First-principles data

Q: What does r2SCAN+rVV10 give for Ba5Sb4 (Cmce)?
A: The formation energy is -1.32 eV per atom.

Q: What does hybrid DFT (HSE06) give for NaTl3Be2F8 (P-3m1)?
A: The magnetic moment is 0.00 μB per atom.

Task: estimate the DFT (r2SCAN) result for Ni3US4 (Pm-3n).
Answer: volume 16.1 Å³ per atom

Task: estimate the hybrid DFT (HSE06) result for Li3Lu3Te2O12 (P1).
Answer: formation energy -2.31 eV per atom

Q: What does DFT (r2SCAN) give for FeGaF6 (P21/c)?
A: The largest atomic moment is 4.00 μB, the magnetisation is 0.00 T and the lead of parallel spins over the best other order is -125 meV per magnetic atom.

Task: estimate the DFT (r2SCAN) result for K2P3 (Fmmm).
Answer: density 1.98 g/cm³, energy above competing phases -37 meV/atom and cohesive energy 2.95 eV/atom

Q: What does hybrid DFT (HSE06) give for Li3PO2F4 (Ama2)?
A: The magnetic moment is 0.00 μB per atom.

Task: estimate the DFT (r2SCAN) result for Li3AlS3 (C2).
Answer: magnetic moment 0.00 μB per atom

Task: estimate the r2SCAN+U+rVV10 result for CdMnWI7 (C2/m).
Answer: magnetic moment 0.00 μB per atom

Task: estimate the r2SCAN+D4 result for (C2Cl6)(Cl2)2(NH3)2 (P-3m1).
Answer: formation energy -0.29 eV per atom

Task: estimate the DFT (PBE) result for triclinic RbNbO3.
Answer: volume 18.2 Å³ per atom
Experimentally, it has a volume of 17.27 Å³/atom (diffraction).

Q: What does HSE06+D3 give for CdO (Fm-3m)?
A: The formation energy is -1.09 eV per atom.
In the lab, CdO (Fm-3m) shows a formation enthalpy of -258.2 kJ/mol (monteponite).

Task: estimate the DFT (PBE) result for CsLaTe4 (P4/nbm).
Answer: calculated band gap 0.43 eV

Task: estimate the DFT (r2SCAN) result for YNi6Sn2 (P6mm).
Answer: largest atomic moment 0.15 μB, magnetisation 0.06 T, size of the spin polarisation at Fermi level 1 % and lead of parallel spins over the best other order 1 meV per magnetic atom

Task: estimate the r2SCAN+rVV10 result for PbGeTe3 (P21/c).
Answer: density 6.67 g/cm³, energy above competing phases 61 meV/atom and cohesive energy 3.09 eV/atom

Q: What does r2SCAN+rVV10 give for TlSr2InCl6 (Amm2)?
A: The density is 3.89 g/cm³ and the cohesive energy is 3.83 eV/atom.

Task: estimate the r2SCAN+rVV10 result for Ba2AsI2 (C2/m).
Answer: volume 44.8 Å³ per atom

Q: What does r2SCAN+rVV10 give for KAgHgSe2 (Cmc21)?
A: The density is 6.10 g/cm³ and the cohesive energy is 2.65 eV/atom.

Q: What does DFT (r2SCAN) give for tetragonal KSbF6 (P42/mcm)?
A: The density is 3.43 g/cm³, the energy above competing phases is -241 meV/atom and the cohesive energy is 3.86 eV/atom.
In the lab, KSbF6 (cubic, Ia-3) shows a density of 3.457 g/cm³.

Task: estimate the DFT (PBE) result for BaPtGe (P213).
Answer: density 8.41 g/cm³, energy above competing phases -180 meV/atom, cohesive energy 4.63 eV/atom and states at Fermi level 0.223 per eV per atom

Task: estimate the DFT (r2SCAN) result for Fe2OI2 (I4/mmm).
Answer: largest atomic moment 3.19 μB, magnetisation 0.00 T and lead of parallel spins over the best other order -48 meV per magnetic atom

Q: What does DFT (PBE) give for GdRhS2 (P4/mmm)?
A: The magnetic moment is 0.00 μB per atom.

Task: estimate the DFT (r2SCAN) result for KNiSn3 (Pm-3m).
Answer: formation energy 0.06 eV per atom

Q: What does hybrid DFT (HSE06) give for Na2AuSb (Cmcm)?
A: The calculated band gap is 0.66 eV.